Simulation summary

At the r²SCAN level, Fe6In2N in Fm-3m (remark: doubtful) shows an energy of formation of 0.10 eV/atom. At the BEEF-vdW level, orthorhombic Al6 Co5 Ir1 in Cmmm shows an energy of formation of -0.66 eV/atom. According to MACE-MPA-0 (machine-learned potential), tetragonal Ag1 Co4 Ni3 in P-4m2 has an energy of formation of 0.14 eV/atom. According to HSE, orthorhombic ordered Sr2Ta0.5Nb0.5NO3 in Amm2 has an energy of formation of -2.60 eV/atom. According to GGA-PBEsol, orthorhombic Mo1 Nb4 Re1 in Cmmm has an energy of formation of -0.19 eV/atom. At the GGA-PBEsol level, monoclinic B2 Ti1 V1 in P2_1/c shows an energy of formation of -0.87 eV/atom. According to r²SCAN, tetragonal Na2 P1 S4 Tl1 in I-42m has an energy of formation of -0.88 eV/atom. According to PET-OMAD-S (machine-learned potential), tetragonal Ba2 Mg1 N2 in I4/mmm has an energy of formation of -0.43 eV/atom. At the MACE-MPA-0 (machine-learned potential) level, orthorhombic copper scandium oxide in Fdd2 shows an energy of formation of -2.25 eV/atom. According to r²SCAN, orthorhombic Mo5 Ta3 in Imm2 has an energy of formation of -0.16 eV/atom. According to WC, rhombohedral ordered Mg0.5Zn0.5Se0.5Te0.5 in R3m has an energy of formation of -0.69 eV/atom. At the r²SCAN level, tetragonal Ba4 Li1 Mg3 in P4/mmm shows an energy of formation of -0.04 eV/atom. At the vdW-DF-C09 level, Pb4Sn3Te7 in R3m (remark: doubtful: it includes the strain energy of another functional's geometry) shows an energy of formation of -0.38 eV/atom. According to GGA-PBEsol, GaInBi2 in Ama2 has an energy of formation of 0.07 eV/atom. At the HSE level, monoclinic As2 B3 Ga1 N1 P1 in Cm (remark: doubtful: it includes the strain energy of another functional's geometry) shows an energy of formation of -0.07 eV/atom. At the r²SCAN level, Pb3Sn2S3Te2 in R3m (remark: doubtful: it includes the strain energy of another functional's geometry) shows an energy of formation of -0.47 eV/atom. At the HSE level, rhombohedral Co1 Ir4 Pt3 Sr8 in R3m (remark: doubtful: it includes the strain energy of another functional's geometry) shows an energy of formation of -0.43 eV/atom. At the r²SCAN level, tetragonal Ag4 Au4 Cu1 in I-42m shows an energy of formation of 0.06 eV/atom. According to PET-OMat-S (machine-learned potential), MnFePtNi5 in P4/mmm has an energy of formation of -0.15 eV/atom. At the LDA level, HfZr4Zn5 in P4/mmm (remark: doubtful: it includes the strain energy of another functional's geometry) shows an energy of formation of -0.27 eV/atom. According to r²SCAN+D3(BJ), trigonal Nb3 S5 Te1 in P31m has an energy of formation of -1.11 eV/atom. At the r²SCAN level, hexagonal Al3 Au1 Co1 Hf3 Pd1 in P-6 shows an energy of formation of -0.64 eV/atom. According to PET-OMat-S (machine-learned potential), tetragonal Fe6 Ga2 N1 in P4/mmm has an energy of formation of -0.15 eV/atom. According to WC, orthorhombic Ag1 Cu1 Pd1 Se4 in Imma (remark: doubtful: it includes the strain energy of another functional's geometry) has an energy of formation of -0.06 eV/atom. According to GGA-PBEsol, orthorhombic B4 Co2 Fe1 in Immm has an energy of formation of -0.32 eV/atom. At the r²SCAN+D3(BJ)-ATM level, tetragonal ordered Hf0.5Ti0.5Ga2Al3 in I-42m shows an energy of formation of -0.23 eV/atom. At the r²SCAN level, D0a NbNi3 shows an energy of formation of -0.28 eV/atom. Experimentally, NbNi3 (Pmmn) has a formation enthalpy of -0.33 eV per atom (give or take 0.049, by calorimetry). According to GGA-PBEsol, tetragonal Co2 Fe1 Rh1 in I4/mmm has an energy of formation of 0.06 eV/atom. According to WC, tetragonal Ge1 Hg8 in I4/mmm (remark: doubtful: it includes the strain energy of another functional's geometry) has an energy of formation of 0.08 eV/atom. At the HSE level, tetragonal As1 Ca1 Pt2 in I-42d shows an energy of formation of -0.70 eV/atom. According to vdW-DF2, cubic palladium(II) selenide in Fm-3m has an energy of formation of -0.20 eV/atom. According to rVV10, rhombohedral Ag2 Cl6 Ir1 in R-3 has an energy of formation of -0.66 eV/atom.